RbF (Fm-3m): calculated and measured properties

Transverse speed of sound
- calculated, DFT-LDA: 1.973 km/s
- calculated, SCAN: 1.932 km/s
- calculated, MACE-MPA-0+D3(BJ) (machine-learned potential): 1.869 km/s
- calculated, PBE+D4: 1.916 km/s
- lab: 1.828 km/s (rock salt, 295 K, Hill average of single-crystal constants, ultrasonic pulse)

Density
- calculated, DFT-LDA: 4.247 g/cm³
- lab: 3.843 g/cm³ (rock salt, polycrystal)
- lab: 3.86 g/cm³ (halite type)

Band gap
- calculated, RPBE: 6.41 eV
- calculated, hybrid DFT (HSE06): 8.06 eV
- calculated, DFT-LDA: 5.66 eV
- calculated, PBE+D3(BJ): 5.65 eV
- calculated, SCAN: 6.34 eV
- calculated, DFT (PBE): 6.09 eV
- calculated, DFT (PBEsol): 5.92 eV
- calculated, HSE06@PBE: 8.09 eV
- calculated, GW (G₀W₀@PBE): 9.26 eV
- calculated, PBE+D4: 5.58 eV
- calculated, LAK: 6.58 eV
- calculated, rSCAN: 6.61 eV
- lab: 10.5 eV (rocksalt, 80 K, direct, Γ15(3/2)-Γ1 interband threshold, optical absorption)
- lab: 10.0 eV (approximate value)
- lab: 10.3 eV